| formula | space group | measured | functional | average volume per atom [Å^3/atom] |
|---|---|---|---|---|
| Eu2InGe | Pbcm | - | r2SCAN+rVV10 | 26.6 |
| Ba6SnO2 | C2/m | - | r2SCAN+rVV10 | 41.0 |
| Ag2GaBSe4 | I-4 | - | r2SCAN+rVV10 | 21.6 |
| ordered BeSn0.5Si0.5P2 | I-4 | - | DFT (r2SCAN) | 18.2 |
| MgTi5N6 | C2/m | - | DFT (PBEsol) | 9.3 |
| Li2ZnSnS4 | I-42m | - | HSE06+D3 | 20.1 |
| SrCa5O6 | C2/m | - | DFT-LDA | 13.6 |
| TaNb2VSe8 | R3m | - | r2SCAN+rVV10 | 21.9 |
| LaBi7Zn16V8O48 | P1 | - | DFT (r2SCAN) | 13.0 |
| Co3Ga | P6_3/mmc | - | DFT (r2SCAN) | 11.4 |
| ZrSiO4 | I41/amd | volume = 10.90 Å³/atom (diffraction) | PBE0 | 10.9 |
| Y2MgGe2 | P4/mbm | - | DFT (r2SCAN) | 22.4 |
| NdNi2Si2 | I4/mmm | volume = 15.58 Å³/atom (diffraction) | DFT (r2SCAN) | 15.6 |
| K2VS2F | P-3m1 | - | DFT (r2SCAN) | 20.1 |
| Hf2Rh | Fd-3m | - | r2SCAN+rVV10 | 19.2 |
| La3AgGeSe7 | P6_3 | - | hybrid DFT (HSE06) | 26.2 |
| Bi2In2Se5 | P3m1 | - | r2SCAN+rVV10 | 29.3 |
| Y2ZrN3 | C2/m | - | DFT (r2SCAN) | 13.6 |
| cobalt sulfate | Cmcm | CoSO4 (Pnma): volume = 11.45 Å³/atom (diffraction) | DFT (r2SCAN) | 11.1 |
| ordered GeSe0.75S0.25 | Pmn2_1 | - | DFT (r2SCAN) | 23.0 |
| LaPd2In2 | P2_1/m | - | MS2 | 22.5 |
| Ag2HgGeO4 | Fmm2 | - | DFT (r2SCAN) | 15.2 |
| Bi17In6AlO36 | P1 | - | r2SCANh | 16.2 |
| BaLaGa3O7 | Cmm2 | - | DFT (r2SCAN) | 15.1 |